DFT results

Within HSE06 hybrid DFT, delafossite PdCoO2 (R-3m) (+1.2% biaxial strain in the (0001) plane) is found to have a calculated electronic band gap of 0.00 eV. Experimentally, unstrained PdCoO2 (R-3m) has a band gap of 0 eV (a metal, no gap).
Cs2HgSe (Fm-3m) was studied in evGW0@r2SCAN, where its calculated electronic band gap equals 2.84 eV.